Formula	Symmetry	Case	Method	Remark	Workfunction [eV]	expt.
tetragonal ordered SrMg0.5Zn0.5Bi2	No. 119	(100) slab, 6.8 Å thin film	HISS	-	4.28	-
tetragonal Ca1 Co2 Sn2	No. 139	(100) slab, 8.3 Å thin film	MS1	-	3.89	-
tetragonal Au8 Co1	No. 139	(100) slab, 8.7 Å thin film	DFT (r2SCAN)	not the ground state	4.96	-
orthorhombic Co1 Ir3	No. 44	(100) slab, 4.0 Å thin film	HSE12s	doubtful	4.53	-
LaYAgCu	F-43m	(110) surface, 5.1 Å film	hybrid DFT (HSE06)	-	2.92	-
orthorhombic Cu2 Si1 Te3	No. 44	(100) slab, 8.4 Å thin film	DFT (r2SCAN)	-	4.92	-
Ir1 Rh1 Sn1 Zn1	-	thin (110)-oriented layer, approx. thickness 9 Å, Co instead of the outermost Ir	v2-sregTM	-	4.76	-
tetragonal Mn1 Ni3	No. 139	(100) slab, 5.3 Å thin film	hybrid DFT (HSE06)	doubtful	4.21	-
orthorhombic Ge1 Ir1 Y1	No. 62	(110) slab, 5.4 Å thin film	r²SCAN+SOC	-	3.63	-
hexagonal Cu1 Fe3 Sc2	No. 194	(10-10) slab, 4.2 Å thin film	hybrid DFT (HSE06)	-	3.05	-
tetragonal As2 Co4 Hf1	No. 136	(100) slab, 10.4 Å thin film	HISS	doubtful	4.65	-
tetragonal Pt3 Ti1	No. 139	(100) slab, 7.8 Å thin film	DFT (r2SCAN)	-	4.85	Pt3 Ti1 (Pm-3m): work function = 5.02 eV (single crystal, (111) face, ultraviolet photoelectron spectroscopy)